DFT results

Q: What does LAK give for Pd2YSi2 [I4/mmm, #139]?
A: The calculated band-gap energy is 0.00 eV.
As measured, Pd2YSi2 (I4/mmm) has a band gap of 0 eV (a metal, no gap).

Task: estimate the HSE06 result for MoWTe4 [P-6m2, #187] (external pressure of 4 GPa).
Answer: calculated band-gap energy 0.85 eV

Q: What does PBE give for Zn17Gd2 [R-3m, #166]?
A: The calculated band-gap energy is 0.00 eV.

Q: What does HSE06@PBE give for CdPbS2O6 [Pm, #6]?
A: The calculated band-gap energy is 3.85 eV.

Task: estimate the HSE06@PBE result for GaAlO3 [R32].
Answer: calculated band-gap energy 5.47 eV
When GaAlO3 (alloy, R-3c) is measured, the band gap is 6.45 eV (film, XPS energy-loss onset).

Task: estimate the WC result for MgZn3O4 [P3m1] (+1.5% uniaxial strain along [0001]).
Answer: calculated band-gap energy 1.07 eV
As measured, MgZn3O4 (alloy, P63mc) has a band gap of 3.83 eV (film, optical absorption).

Task: estimate the revPBE+D3(BJ) result for MgCu2O4 [I41/a].
Answer: calculated band-gap energy 0.58 eV

Task: estimate the PBEsol result for CsPbBr3 (cesium lead tribromide) [Amm2, #38].
Answer: calculated band-gap energy 1.64 eV

Task: estimate the PBEsol result for SrAl2B2Se7 [R32].
Answer: calculated band-gap energy 1.89 eV

Task: estimate the HSE06@PBE result for KRbS3 [Cmc2_1, #36].
Answer: calculated band-gap energy 2.39 eV

Task: estimate the PBE0@PBE result for cubic ZrO2 [Fm-3m].
Answer: calculated band-gap energy 6.03 eV
Measurements on ZrO2 (Fm-3m) find a band gap of 5.8 eV (cubic fluorite, indirect).

Q: What does GW (G0W0 from PBE) give for cubic barium titanium oxide [Pm-3m, #221] (external pressure of 4 GPa)?
A: The calculated band-gap energy is 3.00 eV.
When BaTiO3 (Pm-3m) at ambient pressure is measured, the band gap is 3.41 eV (thermal gap from high-temperature equilibrium conductivity (above 600 C), conductivity minimum vs PO2).

Q: What does HSE06@PBE give for HfSiO4 (hafnium orthosilicate) [Cmmm, #65] ((100) in-plane biaxial strain of +1.2%)?
A: The calculated band-gap energy is 3.75 eV.
Experiment gives unstrained HfSiO4 (amorphous) a band gap of 6.0 eV.

Q: What does WC give for Sn2V [Fddd, #70]?
A: The calculated band-gap energy is 0.00 eV.

Task: estimate the HSEsol result for Zn3S2Se [P-3m1, #164].
Answer: calculated band-gap energy 0.00 eV

Q: What does HSE06 give for MoS3 (molybdenum trisulphide) [P2_1/m, #11]?
A: The calculated band-gap energy is 1.02 eV.

Q: What does WC give for MnCo4Ni3 [P-4m2]?
A: The calculated band-gap energy is 0.00 eV.

Q: What does PBE give for cubic perovskite lead metastannate [Pm-3m, #221]?
A: The calculated band-gap energy is 1.52 eV.
When PbSnO3 (Fd-3m) is measured, the band gap is 2.8 eV (powder, UV-vis diffuse reflectance).

Task: estimate the PBEsol+D3(BJ) result for trigonal Te [P3121] (+2.25% shear strain between [1-100] and [11-20]).
Answer: calculated band-gap energy 0.00 eV
When unstrained Te (P3121) is measured, the band gap is 0.34 eV (298 K).

Task: estimate the WC result for TiTaVSi6 [P2].
Answer: calculated band-gap energy 0.00 eV

Q: What does revTPSS give for WMoGe2Si2 [Cm] (-3% biaxial strain in the (010) plane, other dimensions held)?
A: The calculated band-gap energy is 0.00 eV.

Q: What does PBE give for CrMo2Zr [P2/m, #10]?
A: The calculated band-gap energy is 0.00 eV.

Task: estimate the vdW-DF-C09 result for CuGeO2 [P4/nmm, #129].
Answer: calculated band-gap energy 0.00 eV

Q: What does PBEsol give for ZrTi3Se8 [P-4m2] (+2% biaxial strain in the (100) plane, other dimensions held)?
A: The calculated band-gap energy is 0.00 eV.